First-principles data

Calculations on MgSrBa₂O (P4/mmm) with DFT (r2SCAN) (remark: doubtful: the cell and its end members may not have kept one structure) yield an energy relative to the composition-weighted average of Ba₃MgO and Sr₃MgO in their Pm3̄m forms of 4.544 meV atom⁻¹.
With PET-OMat-S (machine-learned potential), we obtain for GaCd₂KSe₄ (I4̄) a minimum optical phonon frequency ω_min at the Γ point (imaginary modes negative) of 29.47 cm⁻¹.
With DFT (r2SCAN), we obtain for Ga₂LiNaSe₄ (I4̄) a V/N of 25.2 Å^3/atom.
With DD-r2SCANH+SOC, we obtain for Li2Ga2Se3Te (C2) (+2% biaxial strain in the (010) plane, other dimensions held) a calculated band gap E_g of 3.17 eV.
With DFT (r2SCAN), we obtain for PdHf₅ (P4/mmm) a unit-cell edge length a of 3.178 Å, a lattice parameter c of 12.41 Å, a crystal density of 13.24 g/cc and a mean nearest-neighbour (NN) spacing of 3.005 Å.
Calculations on AlFe₂Si (Fm3̄m) with hybrid DFT (HSE06) yield a calculated band gap E_g of 0.00 eV.
Calculations on In₂ZnSc (P4/mmm) with optB86b-vdW yield a minimum optical phonon frequency ω_min at the Γ point (imaginary modes negative) of 85.46 cm⁻¹.
With HSEsol, we obtain for trigonal BaSi2 (P-3m1) (+0.75% biaxial strain in the (0001) plane) a mean density of states in a window of roughly ±0.2 eV centred on E_F of 0.226 states/eV per atom, a ⟨v_F⟩ of 6.250 10⁵ m/s, a strain-induced change in total energy of 1.289 meV atom⁻¹ and an average of the two in-plane principal stresses (tension taken as positive) of 1.103 GPa.
Calculations on TlRu₂Sc₃ (P4/mmm) with rev-vdW-DF2 yield a mean density of states in a window of roughly ±0.2 eV centred on E_F of 0.474 states/eV per atom.
With DFT (r2SCAN), we obtain for Zn₂CdMgS₄ (P4̄2m) a crystal density of 3.786 g/cc, a mean nearest-neighbour (NN) spacing of 2.386 Å, a unit-cell edge length a of 5.549 Å, a lattice parameter c of 5.636 Å and an average distance from the S site to its 4 nearest neighbors of 2.418 Å.
With OFR2, we obtain for Mn₃Nb₂Si (R3̄m) a mean density of states in a window of roughly ±0.2 eV centred on E_F of 0.843 states/eV per atom, a spin polarization near E_F of 61.19 % and a largest atomic spin magnetic moment of 1.246 Bohr magnetons.
Calculations on AuCsF₆ (R3̄) (-1% biaxial strain in the (10-10) plane) with DFT (r2SCAN) yield a lattice parameter c of 7.892 Å, a crystal density of 5.249 g/cc, a mean nearest-neighbour (NN) spacing of 2.058 Å, a shortest bond length from F to its first coordination sphere of 1.911 Å, a d_max from F to its first coordination shell of 1.911 Å and a strain component in the direction normal to (101̄0) of 0.603 %. Experiment gives unstrained AuCsF6 (R-3) c = 8 Å (powder XRD).
Calculations on Ti2GaP (R-3m) with hybrid DFT (HSE06) (remark: without LO-TO splitting) yield an ω_max(Γ) of 446 cm⁻¹.
Calculations on ZnMg₄Se₅ (R3m) with SevenNet-l3i5 (machine-learned potential) yield a B_0 of 45 GPa.
Calculations on Sc5YN6 (P2/m) with DFT-PBEsol yield a V/N of 11.7 Å^3/atom.
Calculations on Ga₃CuIn₂O₆ (C2/m) (+3% biaxial strain in the (001) plane) with N12 yield a mean density of states in a window of roughly ±0.4 eV centred on E_F of 0.210 states/eV per atom.
With DFT (r2SCAN), we obtain for ZnCuNb (Cmcm) a mean density of states in a window of roughly ±0.2 eV centred on E_F of 0.660 states/eV per atom.
Calculations on Zn₂CdMgO₄ (P4̄2m) with hybrid DFT (HSE06) yield a calculated minimum direct band gap of 2.416 eV.
With SevenNet-l3i5 (machine-learned potential), we obtain for AgPt₂Mo (P4/mmm) an elastic stiffness coefficient c44 of 38.24 GPa, a Poisson's ratio from the Hill-averaged bulk and shear moduli of 0.370, an isotropic aggregate V_P of 4.032 km/s, a transverse sound velocity v_t of the polycrystalline aggregate of 1.829 km/s and a Debye temperature derived from elastic moduli of 242.3 K.
With hybrid DFT (HSE06), we obtain for Al₂Zn₂O₅ (Ima2) a CBM effective mass of 0.33 m_0.
With DFT (r2SCAN), we obtain for Sn₂Si₃Ge₅ (R3m) (+2.25% shear strain between [0001] and [1-100]) (remark: without LO-TO splitting) an ω_max(Γ) of 393 cm⁻¹.
Calculations on Ti₃Ge (Pm3̄n) with mBEEF yield a formation enthalpy of -0.42 eV per atom.
With DFT-PBEsol, we obtain for Y₅SbAs₄ (Immm) a V/N of 24.7 Å^3/atom.
Calculations on RbLaSnBr6 (P312) (-1% biaxial strain in the (11-20) plane) with DFT (r2SCAN) yield a V/N of 41.5 Å^3/atom.